First-principles data

With r²SCAN, we obtain for ordered KTa0.5Nb0.5O3 (R3m) (under biaxial strain of -2.25% in the (0001) plane, other dimensions fixed) (remark: doubtful: the cell may not be fully relaxed) a calculated Eg^dir of 2.274 eV.

Calculations on Cu2InGaO4 (P-3m1) (+2.4% biaxial strain in the (0001) plane, other dimensions held) with HSE06 yield a calculated Eg^dir of 2.537 eV.

With HSE06@PBE, we obtain for barium iodide (P-62m) a calculated Eg^dir of 3.860 eV.

With HSE06, we obtain for ordered InAs0.5P0.5 (P-4m2) a calculated Eg^dir of 0.648 eV.

With B3PW91, we obtain for ordered Cd0.5Zn0.5Se0.5Te0.5 (P3m1) a calculated Eg^dir of 0.960 eV.

With HSE06, we obtain for scandium aluminate (R3) ((0001) biaxial strain, ε = -1.5%) a calculated Eg^dir of 6.521 eV.

Calculations on ordered Sn0.5Si0.5O2 (C2221) (under uniaxial strain of +1.6% in the [100] direction) with revPBE+D3(BJ) yield a calculated Eg^dir of 3.128 eV.

With r2SCAN+D3(BJ), we obtain for HgZnS2 (P-3m1) a calculated Eg^dir of 0.837 eV.

Calculations on Cd4HgZnS6 (Cm) (P = 4 GPa) with HSE06@PBE yield a calculated Eg^dir of 1.828 eV.

With HSE06, we obtain for rock-salt ZnO (Fm-3m) (+1% biaxial strain in the (001) plane, other dimensions held) a calculated Eg^dir of 3.717 eV. As measured, unstrained ZnO (P63mc) has a band gap of 3.3 eV (298 K).

With GW (G0W0@PBE), we obtain for ordered In0.5Ga0.5S (P-6m2) a calculated Eg^dir of 1.939 eV.

Calculations on HfNiSi (F-43m) (+1.5% uniaxial strain along [001]) with PBEsol yield a calculated Eg^dir of 1.066 eV.

Calculations on InSc2N3 (Immm) with r²SCAN yield a calculated Eg^dir of 2.072 eV.

With HSEsol, we obtain for ordered GeZr0.5Ti0.5O4 (P-42m) (at the lattice parameters of Hf2ZrTiO8) a calculated Eg^dir of 1.221 eV.

Calculations on ordered Al0.25Ga0.75N (Pm) with HSE06@PBE yield a calculated Eg^dir of 3.461 eV. In the lab, Al0.25Ga0.75N (alloy, P63mc) shows a band gap of 3.95 eV (film, 106 nm, 300 K, spectroscopic ellipsometry).

Calculations on Ba2LaNbO6 (Fm-3m) (on the lattice of Ba2YNbO6) with PBE yield a calculated Eg^dir of 3.198 eV.